Simulation summary

formula; space group; case; observed; theory; remark; result
orthorhombic Sr2CdAs2(100); Cmc2_1; 6.6 Å thick film; -; r²SCAN; -; calculated band gap Eg 0.64 eV
Mg2Ni3In; P63/mmc; neutral Mg-on-In antisite, 36-atom cell; -; HISS; -; electronic density of states near the Fermi level (within about 0.4 eV) 0.372 states/eV per atom
monoclinic Sc3AsTe2; C2/c; -; -; PET-OMAD-S (machine-learned potential); -; cell volume per atom 22.8 Å3/atom
hexagonal perovskite cesium vanadium trichloride; -; -; volume = 26.79 Å³/atom (diffraction); GGA-PBEsol; not the ground state; cell volume per atom 25.8 Å3/atom
tetragonal TaMn4Al3(110); P4/mmm; 4.2 Å thick film; -; HSE; doubtful; "electronic density of states near the Fermi level (within about 0.2 eV) 0.368 states/eV per atom; DOS spin polarization near EF -44.71 %"
orthorhombic Pd5SnAs2; Immm; -; -; r²SCAN; -; calculated band gap Eg 0.00 eV
monoclinic Ag2Al(010); P2_1/m; 6.0 Å thick film; -; r2SCAN+SOC; -; work function Φ 4.14 eV
tetragonal Sr2Cu6As5(101); I4/mmm; 8.2 Å thick film; -; GGA-PBEsol; doubtful: the cells may differ in a second way, such as a distortion that only some of them made, so their differences needn't come from the stated change; work function Φ 4.39 eV
tetragonal Y4Rh3Pt; P4/mmm; -; -; GGA-PBEsol; -; electronic density of states near the Fermi level (within about 0.4 eV) 0.488 states/eV per atom
monoclinic La3NTeSe(010); P2_1/m; 8.4 Å thick film; -; optB88-vdW; -; electronic density of states near the Fermi level (within about 0.2 eV) 0.757 states/eV per atom
rhombohedral In3Te4; R-3m; In-site Sc (site 1 of 2), 8.33% Sc substitution; -; LDA; -; electronic density of states near the Fermi level (within about 0.4 eV) 0.303 states/eV per atom
tetragonal MgTiCu4; P4/mmm; neutral Ti vacancy, supercell of 24 atoms; -; GGA-PBEsol; -; "electronic density of states near the Fermi level (within about 0.4 eV) 0.556 states/eV per atom; DOS spin polarization near EF 5.03 %; maximum local spin moment 0.288 Bohr magnetons"
rhombohedral KZn2BO3Br2; R32; Zn-site Sb, 1 in every 14 substituted; -; r²SCAN; -; "unit-cell parameter a 4.948 Å; cell length c 29.07 Å; avg. dopant–NN distance (3 neighbors) 2.228 Å; relative variation of the volume per atom 1.690 %"
tetragonal La4AsTe7; P-4m2; neutral Te vacancy (site 3 of 5), supercell of 24 atoms; -; LDA; doubtful; electronic density of states near the Fermi level (within about 0.4 eV) 0.176 states/eV per atom
BaCaTe4; P4/nbm; (100) surface, 10.3 Å film; -; r²SCAN; -; electron affinity χ 3.58 eV
rhombohedral Ag7Cu2; R-3; -; -; r²SCAN; -; electronic density of states near the Fermi level (within about 0.2 eV) 0.257 states/eV per atom
monoclinic La2NiPtO6; C2/m; Ni-site Ga, 1 in every 4 substituted; -; SOGGA; not the ground state; "net spin magnetization integrated over the cell 5 Bohr magnetons; maximum local spin moment 1.310 Bohr magnetons"
orthorhombic Rh2CoCu2Al5; Amm2; -; -; GGA-PBEsol; -; "unit-cell parameter a 2.917 Å; b lattice parameter 4.170 Å; cell length c 20.91 Å; mass density 6.878 g/cm3; avg. NN distance rNN 2.517 Å; minimum interatomic distance 2.446 Å"
tetragonal RhAu4(110); I4/m; 13.5 Å thick film; -; r²SCAN; -; work function Φ 5.17 eV
hexagonal ZrWMo2S8; P-6m2; Mo-site Re, 1 in every 6 substituted; -; GGA-PBEsol; -; electronic density of states near the Fermi level (within about 0.4 eV) 0.269 states/eV per atom
orthorhombic Mg2La3Au3Sn(010); Amm2; 19.6 Å thick film; -; HSE; doubtful: it includes the strain energy of another functional's geometry; surface energy σ 1.12 J/m²
monoclinic SrGa4O7; C2/c; Ga-site Ca (site 2 of 2), 1 in every 8 substituted; -; GGA-PBEsol; -; "calculated largest gap near EF 2.615 eV; calculated energy gap between occupied and unoccupied states 0.000 eV"
orthorhombic Ga2S3 (gallium sesquisulfide); Cmc2_1; two-dimensional structure, number of layers: 1; bulk Ga2S3 (Cc): band gap = 3.4 eV; rVV10; -; calculated band gap Eg 1.54 eV
tetragonal CuGaAl(100); P4/nmm; 4.1 Å thick film; -; optB88-vdW; doubtful; electronic density of states near the Fermi level (within about 0.2 eV) 0.384 states/eV per atom
trigonal In3Ga3As2Sb4; P3m1; In-site Cd (site 1 of 3), 1 in every 9 substituted; -; MS1; doubtful; "net spin magnetization integrated over the cell 0.333 Bohr magnetons; maximum local spin moment 0.036 Bohr magnetons"
triclinic LaPd8In2(010); P-1; 6.2 Å thick film; -; HSE; doubtful; electronic density of states near the Fermi level (within about 0.2 eV) 0.241 states/eV per atom
orthorhombic Mg2Cd2ZnS5(100); Imm2; 4.0 Å thick film; -; r2SCAN+D3(BJ)-ATM; -; electron affinity χ 3.35 eV
trigonal Hf2Ni4ZnIn; P-3m1; -; -; GGA-PBEsol; -; formation enthalpy -0.41 eV/atom
trigonal Pt2Al3; P-3m1; Al-site Ir (11-fold site), 1 in every 27 substituted; -; r²SCAN; -; electronic density of states near the Fermi level (within about 0.4 eV) 0.242 states/eV per atom
orthorhombic CsGdMnSe3; Cmcm; neutral Cs vacancy, supercell of 36 atoms; -; GGA-PBEsol; not the ground state; "avg. 1NN radial relaxation around the defect (+ outward, − inward) -0.008 Å; largest displacement of a host atom 0.185 Å"
rhombohedral GaAlAsSb; R3m; neutral antisite As on the Sb sublattice (next to 1 Al and 3 Ga), supercell of 32 atoms; -; r²SCAN; -; "avg. 1NN radial relaxation around the defect (+ outward, − inward) -0.119 Å; largest displacement of a host atom 0.135 Å"
hexagonal Na2NbVS4; P-6m2; neutral antisite S on the Na sublattice, supercell of 32 atoms; -; AM05; doubtful; "net spin magnetization integrated over the cell 0.031 Bohr magnetons; maximum local spin moment 0.008 Bohr magnetons"